First-principles data

[DFT (r2SCAN)] Sc3Ir2In3 (space group P-62m, no. 189): total DOS at the Fermi energy calculated with SOC = 0.59 per eV per atom
[DFT (r2SCAN)] Sc2O3 (space group R-3, no. 148): volume = 12.3 A^3/atom; vs observed: Sc2O3 (Ia-3): volume = 11.80 Å³/atom (diffraction)